triclinic C<sub>18</sub>H<sub>10</sub>Cl<sub>2</sub>O<sub>2</sub>Se<sub>2</sub> (space group P-1), under 2 GPa | HSE06+D3 | calculated smallest direct gap 1.751 eV
orthorhombic Li<sub>2</sub>O (space group Pnma), biaxially strained by +1.5% in the (100) plane | DFT-HSE06 | longest distance from Li to its first shell of neighbours 2.050 Å | strain normal to the (100) plane -0.421 %
hexagonal MoCu<sub>5</sub> (space group P-62m) | DFT-PBEsol | energy of formation 0.22 eV/atom
Mo4CrMn3 (space group P4/mmm), +2% biaxial strain in the (001) plane | DFT-PBEsol | volume 13.2 Å³/atom
Pd5Ag2Te (space group I4mm), -1.2% uniaxial strain along [001] | HISS | volume 16.6 Å³/atom
tetragonal UPSe (space group P4/nmm) | DFT-HSE06 (remark: doubtful) | volume 21.5 Å³/atom; vs expt.: volume = 21.30 Å³/atom (diffraction)
tetragonal AgGaS<sub>2</sub>, biaxially strained by +1.2% in the (100) plane | DFT-r2SCAN | lattice constant c 10.53 Å | density 4.634 g/cm³ | mean distance to the nearest neighbour 2.357 Å | shortest distance from S to its first shell of neighbours 2.291 Å | longest distance from S to its first shell of neighbours 2.562 Å | strain normal to the (100) plane -1.606 %; vs expt.: unstrained AgGaS2 (I-42d): c = 10.28 Å, density = 4.58 g/cm³
rhombohedral V<sub>3</sub>Cr<sub>4</sub> (space group R-3), under 2.5 GPa | DFT (LDA) | calculated band gap 0.00 eV
rhombohedral SrPdCuZn (space group R3m) | optB88-vdW (remark: doubtful: it includes the strain energy of another functional's geometry) | energy of formation -0.44 eV/atom
monoclinic In<sub>2</sub>HfSiO<sub>7</sub> (space group Cm), uniaxial strain ε = -0.8% along [001] | DFT-HSE06 | volume 13.5 Å³/atom
paratellurite (TeO<sub>2</sub>), biaxially strained by +2% in the (001) plane | DD-RSH-CAM | calculated smallest direct gap 4.774 eV | median energy of the optical transitions 8.083 eV; vs expt.: unstrained TeO2 (alpha-TeO2 (paratellurite), P41212): smallest direct gap = 3.79 eV (powder, diffuse reflectance spectroscopy)
tetragonal Sc<sub>2</sub>AsSb (space group P4/mmm) | TM | volume 22.5 Å³/atom
Hf5MoCo4 (space group P4/mmm), +1.5% shear strain between [100] and [001] | DFT-PBEsol | net moment 0.14 μB/atom
monoclinic MgZn<sub>3</sub>Se<sub>4</sub> (space group Cc) | DFT-r2SCAN | volume 23.6 Å³/atom
trigonal CsLuZnF<sub>6</sub> (space group P312) | DFT-HSE06 | calculated smallest direct gap 7.646 eV
Mn2NiAl3 (space group P4/mmm) | DFT-r2SCAN | net moment 0.90 μB/atom